{"formula": "orthorhombic BiCuS (bismuth copper sulfide)", "sg": "No. 62", "xc": "r2SCAN", "volume [Å³/atom]": 23.9}
{"formula": "monoclinic La12Bi3AsO28", "sg": "No. 12", "xc": "r2SCANh", "volume [Å³/atom]": 15.5}
{"formula": "hexagonal La3SnN2 (lanthanum tin nitride)", "sg": "No. 194", "xc": "r2SCAN", "volume [Å³/atom]": 23.1}
{"formula": "tetragonal intermetallic Ba2Zn", "sg": "No. 139", "xc": "optB86b-vdW", "volume [Å³/atom]": 41.0}
{"formula": "orthorhombic La3PdSb2 (lanthanum palladium antimonide)", "sg": "No. 62", "xc": "r2SCAN", "volume [Å³/atom]": 30.1}
{"formula": "Cd2ZnTe2Se", "sg": "Cmc21", "xc": "HSE06", "volume [Å³/atom]": 30.8}
{"formula": "triclinic Ag18Bi5IrSe18 (silver bismuth iridium selenide)", "sg": "No. 1", "xc": "r2SCAN+rVV10", "volume [Å³/atom]": 23.3}
{"formula": "rhombohedral Sn5Te6 (tin telluride)", "sg": "No. 166", "xc": "vdW-DF-cx", "volume [Å³/atom]": 31.3}
{"formula": "orthorhombic intermetallic HfTi", "sg": "No. 63", "xc": "r2SCAN", "volume [Å³/atom]": 19.9}
{"formula": "LiGaI3", "sg": "P21/m", "xc": "r2SCAN+rVV10", "volume [Å³/atom]": 33.6, "measured": "volume = 34.32 Å³/atom (diffraction)"}
{"formula": "orthorhombic CuGeAsTe", "sg": "No. 31", "xc": "r2SCAN", "volume [Å³/atom]": 24.3}
{"formula": "orthorhombic Ga2VO4 (gallium vanadium oxide)", "sg": "No. 74", "xc": "r2SCAN+rVV10", "volume [Å³/atom]": 10.3}
{"formula": "trigonal Mg4HfTa7N12 (magnesium hafnium tantalum nitride)", "sg": "No. 162", "xc": "r2SCAN", "volume [Å³/atom]": 10.3}
{"formula": "rhombohedral WAl15Sb12As4", "sg": "No. 160", "xc": "r2SCAN+rVV10", "volume [Å³/atom]": 27.5}
{"formula": "cubic intermetallic NbCo4Ga3", "sg": "No. 229", "xc": "r2SCAN", "volume [Å³/atom]": 12.6}
{"formula": "tetragonal Pr4CuS3 (praseodymium copper sulfide)", "sg": "No. 139", "xc": "r2SCAN", "volume [Å³/atom]": 25.0}